Calculated properties

Within LDA, a sheet of Ga2TeSe (P3m1) (4 layers) (remark: doubtful) is found to have an IP of 5.36 eV. Within PBEsol, the (100) surface of ZrO2 (Pca21) (7.9 Å film) is found to have an IP of 7.34 eV. An ultrathin sheet of rhombohedral CdCl2 (No. 166) (1 layer) was studied in PBEsol+D3(BJ), where its IP equals 7.74 eV. Within PBE+D3, a (10-10) slab of B4 ZnO (8.5 Å film) is found to have an IP of 5.82 eV. In the lab, it shows an ionisation energy of 8 eV ((10-10) face). The (11-20) surface of SnSi3 (R3m) (6.1 Å film, hydrogen-capped) was studied in PBE, where its IP equals 4.85 eV. Within PBE+D3(BJ), an ultrathin sheet of rhombohedral InGaSSe (No. 160) (3 layers) (remark: doubtful) is found to have an IP of 5.69 eV. Within PBE, the (001) surface of rock-salt CsCl (Fm-3m) (14.2 Å film) is found to have an IP of 5.77 eV. Experimentally, CsCl (Pm-3m) has an ionisation energy of 7.71 eV (photoelectric threshold). A (11-20) slab of rhombohedral MgSnAs2 (No. 160) (6.4 Å film) was studied in PBE, where its IP equals 5.01 eV. The (11-20) surface of LiNbO2 (P63/mmc) (5.7 Å film) was studied in HSE06, where its IP equals 3.05 eV. Within HSE06@PBE, a (010) slab of orthorhombic Cd3SeTe2 (No. 44) (13.8 Å film) is found to have an IP of 5.78 eV. A (100) slab of orthorhombic Ag3PS4 (No. 31) (15.1 Å film) was studied in PBE0@PBE, where its IP equals 6.74 eV. Within PBE, a (110) slab of chalcopyrite CuGaS2 (3.8 Å film) is found to have an IP of 5.78 eV. A (0001) slab of α-quartz SiO2 (No. 154) (9.1 Å film) was studied in PBE, where its IP equals 8.36 eV. In the lab, SiO2 (amorphous) shows an ionisation energy of 9.4 eV. Within rSCAN, the (001) surface of NaH (Fm-3m) (16.8 Å film) is found to have an IP of 4.48 eV. Within LDA, an ultrathin sheet of Pb2SeS is found to have an IP of 4.71 eV. Within HSE06@PBE, As_Bi in a sheet of LaBiO2I2 (1 in 4) (remark: doubtful) is found to have an IP of 7.02 eV. An ultrathin sheet of monoclinic Sn2Pt2S7Se (No. 8) (2 layers) was studied in HSE06@PBE (remark: doubtful), where its IP equals 6.86 eV. Within LDA, a (100) slab of orthorhombic SiSn (No. 25) (14.9 Å film, hydrogen-capped) is found to have an IP of 4.44 eV. An ultrathin sheet of WS2 was studied in PBEsol+SOC, where its IP equals 5.50 eV. Within rev-vdW-DF2, an ultrathin sheet of GeH is found to have an IP of 4.51 eV. A sheet of Sn3S4Se2 (C2/m) (2 layers) was studied in PBE+D3(BJ), where its IP equals 6.10 eV. Within PBEsol, a (010) slab of orthorhombic MgCd2S3 (No. 44) (18.4 Å film) is found to have an IP of 6.31 eV. Within LDA, a (11-20) slab of rhombohedral BAlSb2 (No. 160) (4.0 Å film) is found to have an IP of 5.34 eV. The (110) surface of BN (F-43m) (7.6 Å film) was studied in r2SCAN, where its IP equals 6.81 eV.